Calculated properties

r²SCAN and r²SCAN+rVV10 predicts that AgPSe3F6 (space group C2/m) has an ε_s of 7.3.

r2SCAN gives Ca2MgTeO6 (space group C2/m) an ε_s of 15.9.

r²SCAN+U+rVV10 and HSE06 predicts that MoO(PO4) (space group P4/n) has an ε_s of 8.3.

r²SCAN+U and HSE06 gives delafossite cuprous chromite an ε_s of 8.5.

r2SCAN gives orthorhombic bismuth tungstate (space group Pca21) an ε_s of 41.2. As measured, it has a static permittivity of 60 (russellite, 298 K).

r²SCAN and r²SCAN+rVV10 predicts that In2GeTe6 (space group C2/c) has an ε_s of 32.4.

r2SCAN predicts that BaVF7 (space group P21/m) has an ε_s of 11.3.

r²SCAN and HSE06 predicts that Sr6CuRu2O12 (space group C2/m) has an ε_s of 18.1.

r2SCAN predicts that rubidium calcium fluoride (space group Pm-3m) has an ε_s of 13.2.

r2SCAN predicts that Mg2ScTaO6 (space group R3) has an ε_s of 17.9.

r2SCAN gives BaAg2F8 (space group I-4) an ε_s of 6.4.

r²SCAN and r²SCAN+rVV10 gives MgGa2SnAs4 (space group I-42m) an ε_s of 13.3.

r²SCAN+U and HSE06 gives BaFeSi4O10 (space group P4/ncc) an ε_s of 6.6.

r²SCAN and r²SCAN+rVV10 gives Ba2PCl (space group R-3m) an ε_s of 13.9.

r2SCAN predicts that tungsten dinitride (space group Fd-3m) has an ε_s of 23.9.

r²SCAN+U and HSE06 predicts that Bi12FeO20 (space group I222) has an ε_s of 49.6.

r2SCAN predicts that ordered Ga0.25Al0.75N (space group P-43m) has an ε_s of 8.4.

r²SCAN and r²SCAN+rVV10 gives K2NaInAs2 (space group Ibam) an ε_s of 11.7.

r²SCAN and r²SCAN+rVV10 predicts that TlBi2Cl7 (space group P-1) has an ε_s of 21.8.

r²SCAN+U and HSE06 gives K2MnNb6Cl18 (space group R-3) an ε_s of 9.5.

r2SCAN gives MgGeAs2 (space group I-42d) an ε_s of 12.1.

r2SCAN gives Sr2NbN3 (space group C2/c) an ε_s of 14.8.

r2SCAN gives YMgScS4 (space group Imma) an ε_s of 13.1.

r²SCAN and r²SCAN+rVV10 predicts that bismuth telluride (space group R3m) has an ε_s of 40.6. In experiments on Bi2Te3 (rhombohedral layered (tetradymite type), R-3m), the static permittivity is 360 (in the basal plane, earlier optical experiment quoted).

r²SCAN and r²SCAN+rVV10 predicts that CsCu2Sc3Te6 (space group C2/m) has an ε_s of 19.1.

r2SCAN gives Y2Ag2SeS3 (space group Cm) an ε_s of 17.0.

r²SCAN and PBEsol+U gives Zn2GaCr3Se8 (space group R-3m) an ε_s of 15.8.

r2SCAN predicts that Na3SrB5O10 (space group P-1) has an ε_s of 7.3.

r²SCAN and r²SCAN+rVV10 predicts that Ca3TeS2 (space group P-3m1) has an ε_s of 11.2.

r²SCAN and r²SCAN+rVV10 gives Rb4CdBr6 (space group R-3c) an ε_s of 5.8.

r²SCAN+U and HSE06 predicts that CaSc2MoO6 (space group P1) has an ε_s of 16.3.

r²SCAN and HSE06 predicts that FeTh2Se5 (space group C2/c) has an ε_s of 23.4.